Germanium substituting for nitrogen (Ge_N) in InN (1 in 18) was studied in PBEsol, where its a equals 3.558 Å, its unit cell dimension c equals 5.817 Å, its mean dopant-site bond length (CN = 4) equals 2.493 Å and its ΔV_atom/V_atom equals 3.571 %. A sheet of alpha-GeSe (2 layers) was studied in LDA, where its computed bandgap equals 0.92 eV. In the lab, GeSe (Pnma) shows a band gap of 1.26 eV (nanostructure, 4 layers, diffuse reflectance).